Simulation summary

Calculations on AlB2-type CrB2 (P6/mmm) (+3% biaxial strain in the (0001) plane) with LDA yield a volume of 7.4 Å³/atom. Experimentally, unstrained CrB2 (P6/mmm) has a volume of 7.82 Å³/atom (diffraction).
Calculations on davemaoite (monocalcium silicate) (Pm-3m) (-3% uniaxial strain along [001]) with DD-RSH-CAM yield a computed band gap of 7.58 eV.
With SOGGA, we obtain for ZrVNbSb (I4/mmm) an energy of formation of -0.21 eV/atom.
With LDA, we obtain for delafossite AgInO2 (R-3m) a bulk modulus of 136 GPa.
Calculations on MAX-phase Ti2GaN with r2SCAN yield a lattice constant a of 2.997 Å, a lattice constant c of 13.25 Å, a density of 5.782 g/cm³, a mean distance to the nearest neighbour of 2.252 Å, a shortest distance from Ti to its first shell of neighbours of 2.080 Å and a longest distance from Ti to its first shell of neighbours of 2.080 Å. Experimentally, it has a = 3, c = 13.3 Å and a density of 5.75 g/cm³ (hexagonal, calculated from lattice parameters).
Calculations on Sb8Se9 (R-3m) (+2% biaxial strain in the (0001) plane, other dimensions held) with optB88-vdW yield a computed band gap of 0.00 eV.
With MACE-MPA-0 (machine-learned potential), we obtain for Hf2Al2C3 (C2/m) a bulk modulus of 179 GPa.
Calculations on Cd8SeTe7 (Fmm2) with r2SCAN yield a volume of 34.4 Å³/atom.
Calculations on LaPtAs (I41md) with HSE06 yield a lowest optical phonon at the zone centre (negative if imaginary) of 45.23 cm⁻¹.
Calculations on PbGe3 (P-4m2) (-0.5% biaxial strain in the (110) plane) with PBEsol yield a volume of 26.8 Å³/atom.
Calculations on Fe5In2Si (Fmmm) with PBEsol+DMFT (remark: not the ground state) yield a largest lasting moment of a d shell in the paramagnet of 2.143 μB and a largest instantaneous moment of a d shell of 2.479 μB.
Calculations on CuCdGaS3 (Cm) with HSE06 yield a lattice constant a of 12.92 Å, a lattice constant b of 3.866 Å, a lattice constant c of 5.578 Å, a density of 4.511 g/cm³ and a mean distance to the nearest neighbour of 2.324 Å.
With LDA, we obtain for rutile-type palladium difluoride (P42/mnm) (remark: doubtful: a missing or small moment may come from starting with too little spin, or none) a volume of 12.7 Å³/atom. In experiments on PdF2 (P42/mnm), the volume is 13.64 Å³/atom (diffraction).
With PBEsol, we obtain for chalcopyrite magnesium germanium diarsenide a volume of 24.7 Å³/atom.
With r2SCAN, we obtain for Zr3PtPdNiAl3 (P-62m) a density of states within about 0.4 eV of the Fermi level of 0.426 states/eV per atom and an energy relative to the P-6 order of -2.344 meV/atom.
With r2SCAN, we obtain for Hf3FeRh2 (P4/mmm) (+2.4% biaxial strain in the (001) plane) a volume of 17.0 Å³/atom.
With r2SCAN, we obtain for HgSnBi2 (Fm-3m) (at 4.5 GPa) (remark: doubtful) a density of states within about 0.2 eV of the Fermi level of 0.615 states/eV per atom and a mean Fermi velocity of 8.991 10⁵ m/s.
With PBEsol, we obtain for TiWCo9Cu (R3m) a bulk modulus of 243 GPa.
With r2SCAN, we obtain for Ta2SnO6 (C2/m) (-1.6% biaxial strain in the (001) plane) a volume of 14.3 Å³/atom. In the lab, unstrained Ta2SnO6 (Cc) shows a volume of 12.85 Å³/atom (diffraction).
Calculations on MgCd2Zn3Te6 (Cm) with evGW0@r2SCAN yield a computed smallest direct gap of 2.180 eV.
With r2SCAN, we obtain for Na3NpO4 (Fmmm) a net moment of 0.25 μB/atom.
With LMBJ, we obtain for CaLi4P2 (R-3m) a mean electron mass of 0.52 m_e.
Calculations on KTlCdSnTe4 (I222) with PBEsol yield a bulk modulus of 23 GPa.
With PBEsol, we obtain for MoZrTiSe6 (Cm) a density of states within about 0.2 eV of the Fermi level of 0.597 states/eV per atom.